Simulation summary

WVS3Te [P3m1] by r2SCAN+D3(BJ) => unit-cell edge length a 3.278 Å, c-axis length 12.48 Å, mass density 6.555 g/cm3, average nearest-neighbor distance ⟨d<sub>NN</sub>⟩ 2.443 Å
Pd2 Ta5 [I4/mmm, no. 139], +1.6% (001) biaxial strain by DFT-r2SCAN => unit-cell edge length a 3.337 Å, c-axis length 21.74 Å, mass density 15.33 g/cm3, average nearest-neighbor distance ⟨d<sub>NN</sub>⟩ 2.785 Å, shortest center-to-vertex distance in the Pd coordination polyhedron 2.730 Å, largest Pd–ligand distance in the first coordination shell 3.337 Å
C2 Cu1 Na1 [P4/mmm, no. 123], -1% (110) biaxial strain by DFT-r2SCAN => unit-cell edge length a 3.714 Å, c-axis length 4.864 Å, mass density 2.737 g/cm3, average nearest-neighbor distance ⟨d<sub>NN</sub>⟩ 1.743 Å, shortest center-to-vertex distance in the C coordination polyhedron 1.240 Å, largest C–ligand distance in the first coordination shell 1.240 Å; vs expt.: unstrained C2 Cu1 Na1 (P4/mmm): a = 3.766 Å (X-ray powder diffraction)
Bi2 Ca1 Mg3 N6 [P1, no. 1] by DFT-r2SCAN => unit-cell edge length a 5.558 Å, lattice parameter b 6.159 Å, c-axis length 6.174 Å, mass density 5.555 g/cm3, average nearest-neighbor distance ⟨d<sub>NN</sub>⟩ 2.103 Å, mean Mg–neighbor distance (4 nearest neighbors) 2.111 Å
L12 titanium trialuminide [Pm-3m, no. 221] by DFT-r2SCAN => unit-cell edge length a 3.954 Å, mass density 3.460 g/cm3, average nearest-neighbor distance ⟨d<sub>NN</sub>⟩ 2.796 Å; vs expt.: a = 4.001 Å (metastable L1_2, AuCu3 type, made by mechanical alloying); TiAl3 (I4/mmm): density 3.35 g/cm³
Hf1 Mn1 Ni1 Ti1 [P4mm, no. 99] by DFT-r2SCAN => unit-cell edge length a 3.084 Å, c-axis length 6.051 Å, mass density 9.806 g/cm3, average nearest-neighbor distance ⟨d<sub>NN</sub>⟩ 2.620 Å
As1 Rh1 Se1 [P2<sub>1</sub>3, no. 198] by DFT-r2SCAN => unit-cell edge length a 5.969 Å, mass density 8.021 g/cm3, average nearest-neighbor distance ⟨d<sub>NN</sub>⟩ 2.442 Å, shortest center-to-vertex distance in the Se coordination polyhedron 2.433 Å, largest Se–ligand distance in the first coordination shell 2.518 Å; vs expt.: As1 Rh1 Se1 (pyrite type, Pa-3): density 8.16 g/cm³ (298 K, X-ray density)
tetragonal yttrium niobate by DFT-r2SCAN => unit-cell edge length a 5.199 Å, c-axis length 10.98 Å, mass density 5.502 g/cm3, average nearest-neighbor distance ⟨d<sub>NN</sub>⟩ 1.952 Å, mean Nb–neighbor distance (4 nearest neighbors) 1.874 Å; vs expt.: a = 5.16, c = 10.89 Å (fergusonite-(Y), scheelite type), density 5.7 g/cm³ (fergusonite, tetragonal, natural mineral)
S4 Sn1 Ti1 [Cm, no. 8] by rVV10 => unit-cell edge length a 6.236 Å, lattice parameter b 3.602 Å, c-axis length 11.70 Å, mass density 3.727 g/cm3, average nearest-neighbor distance ⟨d<sub>NN</sub>⟩ 2.532 Å, mean Sn–neighbor distance (6 nearest neighbors) 2.584 Å
As4 Ga4 In1 N1 [R3m, no. 160] by DFT-r2SCAN => unit-cell edge length a 3.918 Å, c-axis length 47.84 Å, mass density 5.541 g/cm3, average nearest-neighbor distance ⟨d<sub>NN</sub>⟩ 2.316 Å
ordered WGe<sub>0.5</sub>Si<sub>1.5</sub> [P4/mmm, no. 123] by DFT-r2SCAN => unit-cell edge length a 4.584 Å, c-axis length 7.894 Å, mass density 10.50 g/cm3, average nearest-neighbor distance ⟨d<sub>NN</sub>⟩ 2.598 Å
Cs1 H2 Na1 Pd1 [I4mm, no. 107], -0.75% (001) biaxial strain by DFT-r2SCAN => unit-cell edge length a 3.909 Å, c-axis length 14.54 Å, mass density 3.951 g/cm3, average nearest-neighbor distance ⟨d<sub>NN</sub>⟩ 2.151 Å, shortest center-to-vertex distance in the H coordination polyhedron 1.664 Å, largest H–ligand distance in the first coordination shell 1.681 Å